{"formula": "monoclinic FrRbK2Br2Cl2", "sg": "P2/m", "xc": "DFT-PBEsol", "atomic volume [A^3/atom]": 37.4}
{"formula": "orthorhombic Ti2VTa3Ge3", "sg": "Amm2", "xc": "MACE-MPA-0 (machine-learned potential)", "atomic volume [A^3/atom]": 15.8}
{"formula": "monoclinic ordered Cd0.4Zn0.6S", "sg": "Cm", "xc": "SevenNet-l3i5 (machine-learned potential)", "atomic volume [A^3/atom]": 22.4}
{"formula": "tetragonal Ba4MgSn", "sg": "P4/mmm", "xc": "DFT-PBEsol", "atomic volume [A^3/atom]": 45.0}
{"formula": "orthorhombic W4RuIr3", "sg": "Fmm2", "xc": "DFT-PBEsol", "atomic volume [A^3/atom]": 14.7}
{"formula": "orthorhombic NaLiTe", "sg": "Pnma", "xc": "DFT-PBEsol", "atomic volume [A^3/atom]": 24.0, "measured": "volume 25.07 Å³/atom (diffraction)"}
{"formula": "hexagonal NiIn6Bi2", "sg": "P-62m", "xc": "DFT-PBEsol", "atomic volume [A^3/atom]": 25.0}
{"formula": "CoRh4", "sg": "I4/m", "xc": "PET-OMat-S (machine-learned potential)", "atomic volume [A^3/atom]": 13.5}